Relaxed structures from a DFT study of interstitial Ta in Pb2ZrTiO6 (R3m)

They can include metastable forms and reference structures, such as a clean host or a free molecule. Learned potentials proposed many of the starting structures, and made any amorphous part.

A periodic cell (36 O, 12 Pb, 1 Ta, 6 Ti and 6 Zr atoms, charge -1), relaxed in DD-RSH-CAM with forces of up to 0.11 eV/Å left:
61
Lattice="5.7339 -6.621 -4.7477 -2.867 8.2762 -4.7477 5.7339 6.621 4.7477" pbc="T T T"
O 4.382 2.265 -7.599
Ti 2.834 1.593 -6.308
Ta 1.376 4.146 -6.343
O 4.321 0.712 -5.315
O 2.975 3.199 -5.28
O 7.186 5.75 -5.304
O 1.338 5.976 -5.265
O 4.413 5.906 -5.235
O 5.606 -1.746 -5.079
Pb 3.05 -1.514 -4.868
Pb 5.589 3.529 -4.771
Pb 3.014 8.101 -4.819
Zr 5.78 0.133 -3.92
Zr 2.589 4.847 -3.928
Zr 8.604 4.993 -3.87
Pb 6.305 -2.923 -3.082
O 2.842 6.656 -2.964
O 4.205 8.876 -2.952
O 4.134 -0.668 -2.866
O 5.603 1.824 -2.877
O 7.09 4.059 -2.865
O 4.36 4.232 -2.919
O 1.53 8.98 -2.886
O 7.225 -0.843 -2.832
O 7.339 9.02 -2.764
O 8.703 6.573 -2.737
O 1.386 4.021 -2.559
Pb 5.389 6.441 -2.597
Pb 3.063 1.618 -2.488
Pb -0.18 6.781 -2.502
O 0.078 1.543 -2.352
Pb 8.717 1.73 -2.323
Ti 2.831 -1.578 -1.588
Ti 2.766 8.249 -1.606
Ti 8.667 -1.602 -1.453
Ti 0.023 3.284 -1.494
Ti 5.801 3.305 -1.477
O 4.137 7.141 -0.708
O 8.675 0.004 -0.555
O 2.704 0.14 -0.63
O 4.245 2.526 -0.604
O 1.394 7.435 -0.618
O 2.997 9.821 -0.598
O 4.233 12.507 -0.558
O 7.098 2.473 -0.532
O 9.91 2.528 -0.499
O 5.641 4.917 -0.543
O 7.248 7.401 -0.463
Pb 0.212 0.192 -0.257
O 1.257 2.517 -0.2
Pb 3.124 5.067 -0.22
Pb 5.302 9.504 -0.009
Zr 5.759 6.715 0.841
Zr 2.966 1.648 0.865
Zr 8.601 1.653 0.951
O 4.248 5.69 1.852
O 7.128 5.717 1.905
O 4.382 10.62 1.915
O 2.827 3.357 1.964
O 8.59 3.534 1.954
Pb 5.796 3.581 2.317

A periodic cell (36 O, 12 Pb, 1 Ta, 6 Ti and 6 Zr atoms, charge +1, net moment 2 μB), relaxed in DD-RSH-CAM:
61
Lattice="5.7339 -6.621 -4.7477 -2.867 8.2762 -4.7477 5.7339 6.621 4.7477" pbc="T T T"
O 4.283 2.483 -7.65
Ti 2.8 1.619 -6.309
O 5.498 -1.525 -5.363
O 1.459 5.627 -5.417
O 4.438 0.94 -5.31
O 3.018 3.371 -5.332
O 4.355 5.812 -5.278
O 7.222 5.881 -5.31
Pb 5.462 3.192 -4.928
Pb 2.921 -1.548 -4.795
Pb 2.777 8.226 -4.776
Ti 7.389 7.582 -4.139
Zr 2.738 4.885 -3.971
Zr 5.71 0.045 -3.9
Zr 8.564 4.813 -3.929
O 8.564 6.648 -2.978
O 2.916 6.684 -2.962
O 7.198 -0.933 -2.877
O 4.11 -0.758 -2.909
O 5.688 1.782 -2.898
O 4.357 4.194 -2.89
O 1.482 8.986 -2.893
O 4.157 9.129 -2.901
O 7.188 9.174 -2.918
O 1.32 4.014 -2.837
O 7.095 4.052 -2.83
Pb 5.69 -3.658 -2.662
Pb 2.953 1.731 -2.642
Pb 5.297 6.312 -2.553
Pb 8.902 1.729 -2.542
Pb -0.111 6.895 -2.53
Ta 8.524 -1.729 -1.688
Ti 5.801 3.235 -1.596
Ti 2.963 -1.776 -1.479
Ti 2.809 8.289 -1.536
Ti -0.048 3.529 -1.442
Pb 0.702 0.447 -0.972
O 4.21 2.466 -0.673
O 4.278 7.423 -0.675
O 7.067 2.448 -0.565
O 9.993 2.587 -0.617
O 5.638 4.91 -0.629
O 1.474 7.394 -0.605
O 2.867 9.854 -0.563
O 4.39 12.229 -0.631
O 8.754 -0.07 -0.482
O 3.076 -0.317 -0.355
O 7.215 7.431 -0.446
O 1.304 2.959 -0.273
Pb 2.827 4.909 -0.255
Pb 5.661 9.828 -0.06
Zr 5.711 6.542 0.672
Zr 2.912 1.65 0.774
Zr 8.472 1.738 0.812
O 8.591 3.453 1.781
O 4.132 5.744 1.773
O 5.549 8.248 1.836
O 4.345 10.61 1.819
O 2.96 3.339 1.927
O 7.073 5.67 1.948
Pb 5.913 3.421 2.266

A periodic cell (36 O, 12 Pb, 6 Ti and 6 Zr atoms), relaxed in HSE06 with forces of up to 0.16 eV/Å left:
60
Lattice="5.7339 -6.621 -4.7477 -2.867 8.2762 -4.7477 5.7339 6.621 4.7477" pbc="T T T"
O 4.293 2.431 -7.664
Ti 2.808 1.662 -6.238
O 5.66 -1.652 -5.309
O 4.331 0.89 -5.348
O 2.951 3.347 -5.344
O 1.445 5.834 -5.338
O 4.332 5.828 -5.327
O 7.181 5.823 -5.339
Pb 2.949 -1.674 -4.777
Pb 5.607 3.323 -4.785
Zr 5.769 0.021 -3.889
Zr 2.79 4.959 -3.89
Zr 8.538 4.998 -3.87
O 7.227 -0.881 -2.879
O 4.179 -0.796 -2.903
O 5.635 1.781 -2.892
O 1.325 4.083 -2.855
O 7.074 4.092 -2.852
O 4.377 4.173 -2.919
O 2.969 6.723 -2.903
O 8.683 6.738 -2.862
O 1.54 9.037 -2.882
O 4.255 9.072 -2.886
O 7.316 9.102 -2.867
Pb 3.006 1.613 -2.461
Pb 8.77 1.712 -2.451
Pb 5.492 6.542 -2.486
Pb -0.15 6.741 -2.459
Pb 5.849 -3.292 -2.443
Ti 2.893 -1.645 -1.505
Ti 8.622 -1.623 -1.495
Ti 5.791 3.316 -1.504
Ti 0.054 3.351 -1.497
Ti 2.834 8.317 -1.499
O 2.846 0.011 -0.601
O 8.593 0.016 -0.578
O 4.275 2.502 -0.614
O 10 2.517 -0.597
O 5.671 4.979 -0.592
O 1.459 7.46 -0.572
O 4.294 7.465 -0.592
O 2.921 9.936 -0.574
O 4.331 12.411 -0.581
O 1.371 2.487 -0.547
O 7.12 2.511 -0.542
O 7.221 7.493 -0.522
Pb 5.83 0.006 -0.02
Pb 0.1 0.07 -0.011
Pb 2.921 5.013 -0.015
Pb 5.589 9.941 -0.025
Zr 5.768 6.633 0.848
Zr 2.942 1.696 0.854
Zr 8.651 1.66 0.879
O 4.204 5.77 1.839
O 4.337 10.717 1.835
O 2.858 3.421 1.862
O 8.622 3.431 1.851
O 7.203 5.706 1.873
O 5.624 8.377 1.856
Pb 5.823 3.403 2.314

A periodic cell (36 O, 12 Pb, 6 Ti and 6 Zr atoms), relaxed in DD-RSH-CAM with forces of up to 0.16 eV/Å left:
60
Lattice="5.7339 -6.621 -4.7477 -2.867 8.2762 -4.7477 5.7339 6.621 4.7477" pbc="T T T"
O 4.298 2.431 -7.67
Ti 2.797 1.666 -6.239
O 5.671 -1.652 -5.313
O 4.317 0.889 -5.349
O 2.946 3.34 -5.339
O 1.444 5.836 -5.343
O 4.332 5.831 -5.345
O 7.18 5.825 -5.34
Pb 5.599 3.337 -4.766
Pb 2.944 -1.66 -4.747
Zr 5.768 0.03 -3.884
Zr 2.776 4.962 -3.884
Zr 8.542 5.003 -3.861
O 7.232 -0.873 -2.888
O 4.19 -0.804 -2.908
O 5.636 1.793 -2.896
O 1.322 4.08 -2.859
O 7.073 4.095 -2.859
O 4.374 4.185 -2.924
O 2.967 6.728 -2.911
O 8.679 6.746 -2.875
O 1.553 9.052 -2.881
O 4.257 9.077 -2.894
O 7.316 9.103 -2.872
Pb 5.476 6.535 -2.471
Pb 5.848 -3.277 -2.416
Pb 3.003 1.626 -2.415
Pb 8.77 1.705 -2.419
Pb -0.162 6.753 -2.44
Ti 2.897 -1.637 -1.504
Ti 8.633 -1.618 -1.493
Ti 5.799 3.321 -1.505
Ti 0.053 3.359 -1.493
Ti 2.828 8.322 -1.5
O 2.864 0.011 -0.607
O 8.603 0.016 -0.579
O 1.38 2.495 -0.56
O 4.291 2.51 -0.612
O 7.132 2.515 -0.558
O 10.018 2.511 -0.597
O 5.683 4.981 -0.596
O 1.451 7.48 -0.579
O 4.289 7.462 -0.603
O 2.925 9.941 -0.583
O 4.334 12.429 -0.59
O 7.218 7.503 -0.522
Pb 5.833 0.006 -0.001
Pb 0.102 0.074 0.001
Pb 2.906 5.011 0.013
Pb 5.583 9.932 0.003
Zr 2.945 1.701 0.858
Zr 8.652 1.667 0.886
Zr 5.766 6.635 0.853
O 8.614 3.434 1.846
O 4.208 5.772 1.848
O 4.336 10.725 1.836
O 2.864 3.431 1.858
O 7.212 5.722 1.872
O 5.627 8.38 1.853
Pb 5.825 3.409 2.341
